First-principles data

According to DFT (PBEsol), RhBiSe (space group P213) (at 6 GPa) has an onset of strong absorption (10 per μm) of 0.957 eV, a reflectance at 589 nm of 54.72 %, a refractive index at 589 nm of 4.106, an extinction coefficient at 589 nm of 3.194, a refractive index at 193 nm of 1.499 and an extinction coefficient at 193 nm of 1.774.

According to r2SCAN meta-GGA, ordered Sn0.5Si3Ge2.5C (space group No. 160) (at 1.5 GPa) has a density of states within about 0.4 eV of the Fermi level of 0.058 states/eV per atom.

According to r2SCAN meta-GGA, SmSF (space group No. 129) (at 4 GPa) has a volume of 16.8 Å³/atom. In the lab, SmSF (P4/nmm) at ambient pressure shows a volume of 17.18 Å³/atom (diffraction).

According to rMS-RPBEl, magnesium lithium germanide (Mg4Li3Ge) (space group No. 166) has a formation energy of -0.09 eV/atom.

At the CHGNet 0.3.0+D3(BJ) (machine-learned potential) level, C4H11NO2 (space group No. 14) (at 1.5 GPa) shows a volume of 6.7 Å³/atom. In the lab, C4H11NO2 (P21/c) at ambient pressure shows a volume of 7.95 Å³/atom (200 K, diffraction).

At the MACE-MPA-0 (machine-learned potential) level, MoPF6 (space group R-3) (remark: doubtful: it relaxed to a cell whose proportions differ from the given one's by over 8%) shows an elastic constant C44 of 29.12 GPa, a Poisson's ratio (Hill average) of 0.225, a longitudinal speed of sound in a polycrystal of 4.836 km/s, a transverse speed of sound in a polycrystal of 2.880 km/s and an elastic Debye temperature of 372.1 K.

At the r²SCAN+D3(BJ) level, C18H22P2O4 (space group No. 2) shows a volume of 9.7 Å³/atom.

According to r²SCAN+rVV10, ordered Zr0.5Hf0.5SeTe (space group No. 10) has a formation energy of -1.28 eV/atom.

According to DFT (PBEsol), potassium lithium silver arsenide (KLiAgAs) (space group No. 160) has a formation energy of -0.38 eV/atom.

According to HSE06 hybrid DFT, calcium fluoride (CaF2) (space group No. 136) has an electron effective mass of 0.60 m_e.

At the DFT-LDA level, Y4SnPTe2 (space group No. 74) shows a density of states within about 0.4 eV of the Fermi level of 0.297 states/eV per atom.

According to MACE-MPA-0 (machine-learned potential), Co2PdGeSi2 (space group No. 123) (remark: doubtful: it relaxed to a cell whose proportions differ from the given one's by over 8%) has a lowest optical phonon at the zone centre (negative if imaginary) of -70.35 cm⁻¹.

According to DFT (PBEsol), CoRu2Ni intermetallic (space group No. 123) has a volume of 11.8 Å³/atom.

According to DFT-LDA, Zn2In2S2Se3 (space group No. 164) (remark: doubtful: the gap is so narrow that the bands may be inverted) has a hole mass (harmonic mean over directions) of 0.639 m_e.

At the GLLB-SC level, tetragonal WO3 (space group No. 129) (+2.25% shear, axes [100] and [001]) shows a computed smallest direct gap of 2.171 eV. Experimentally, unstrained WO3 (P21/c) has a smallest direct gap of 3.5 eV (direct optical gap, photoelectrochemical).

At the r2SCAN meta-GGA level, barium lead tin oxide (BaPbSn2O6) (space group No. 38) (-1% isotropic strain within the (001) plane) shows an electron effective mass of 0.26 m_e.

At the r2SCAN meta-GGA level, nickel cobalt germanide (NiCo6Ge) (space group No. 187) (+1.5% isotropic strain within the (0001) plane) shows a density of states within about 0.2 eV of the Fermi level of 0.778 states/eV per atom, a spin polarisation near the Fermi level of -60.26 %, a largest spin moment on one atom of 1.834 μB, an energy relative to the unstrained cell of 6.084 meV/atom and a mean in-plane stress, positive in tension of 5.911 GPa.

According to vdW-DF2, NbWCo4 intermetallic (space group No. 216) has a magnetic moment of 0.17 μB/atom.

At the HSE06 hybrid DFT level, Ga3AlBAs5 (space group R3m) shows a computed band gap of 0.66 eV.

According to r²SCAN+D3(BJ), C28H16S2 (space group No. 14) (at 3 GPa) (remark: without LO-TO splitting) has a highest zone-center phonon of 3299 cm-1.

At the r²SCAN+rVV10 level, p-chloranil (C6Cl4O2) (at 3 GPa) shows a hole mass (harmonic mean over directions) of 1.668 m_e.

According to rev-vdW-DF2, titanium telluride (TiTe2) (space group No. 194) has a density of states within about 0.2 eV of the Fermi level of 0.509 states/eV per atom and an energy relative to the octahedral (1T) structure of 116.5 meV/atom.

At the vdW-DF level, Ca3CdO4 (space group R-3m) shows a computed smallest direct gap of 2.721 eV.

According to MS0, Pb2Cu2CoO2S2 (space group No. 139) (remark: doubtful: the cells may be in different spin or electronic states, so their differences needn't come from the stated change) has a magnetic moment of 0.25 μB/atom.